Calculated properties

Q: What does HSE06 give for In2Te in P6_3/mmc, hexagonal (in the In2Se lattice)?
A: The calculated VBM–CBM gap is 0.00 eV.

Q: What does HSE06 give for AuInS2 in P42/m?
A: The calculated VBM–CBM gap is 3.75 eV.

Task: estimate the HSE06 result for AgLiWO4 in C2, monoclinic (C2 ordering).
Answer: calculated VBM–CBM gap 1.10 eV

Q: What does HSE06 give for HfAuZn4 in P6/mmm, hexagonal (-1.6% [0001] uniaxial strain)?
A: The calculated VBM–CBM gap is 0.00 eV.

Q: What does r2SCAN give for IrPd5Si3 in I-4m2, tetragonal?
A: The calculated VBM–CBM gap is 0.00 eV.

Task: estimate the GW (G₀W₀@HSE06) result for Mg3In2O6 in R3m, rhombohedral.
Answer: calculated VBM–CBM gap 3.52 eV

Task: estimate the GLLB-SC result for SrMoS4 in I4_1/amd, tetragonal (biaxially strained by +4.5% in the (001) plane, cell otherwise fixed).
Answer: calculated VBM–CBM gap 2.38 eV

Q: What does HSE06 give for Li2CdGeSe3Te in Cm, monoclinic?
A: The calculated VBM–CBM gap is 1.96 eV.

Task: estimate the HSE06 result for Mo2Ni in I4/mcm (+1.6% biaxial strain in the (001) plane).
Answer: calculated VBM–CBM gap 0.00 eV

Q: What does MS0 give for Hg3SnSe2Te2 in P4mm, tetragonal?
A: The calculated VBM–CBM gap is 0.00 eV.

Q: What does HSE06 give for Pb5Bi2OSe in P4/mmm, tetragonal (in the Ba5Bi2OSe lattice)?
A: The calculated VBM–CBM gap is 0.00 eV.

Q: What does r2SCAN give for Pb3Sn3S4Se2 in P3m1 (-3% uniaxial strain along [11-20], other dimensions held) (remark: doubtful: the gap is so narrow that the bands may be crossed or inverted)?
A: The calculated VBM–CBM gap is 0.10 eV.

Q: What does HSE06 give for Ga3Al4P6As in R3m, rhombohedral?
A: The calculated VBM–CBM gap is 1.80 eV.

Q: What does HSE06 give for AuCd-type MoPt (+1% [100] uniaxial strain)?
A: The calculated VBM–CBM gap is 0.00 eV.

Q: What does evGW@r²SCAN give for C14H8Se2 in P2_1/c, monoclinic ((100) in-plane biaxial strain of +2%)?
A: The calculated VBM–CBM gap is 4.71 eV.

In the lab, unstrained Y2O3 (cubic bixbyite, Ia-3) shows an optical gap of 5.71 eV (powder, diffuse reflectance).
Task: estimate the HSE06 result for B-type yttrium oxide ((010) in-plane biaxial strain of +1.5%).
Answer: calculated VBM–CBM gap 5.53 eV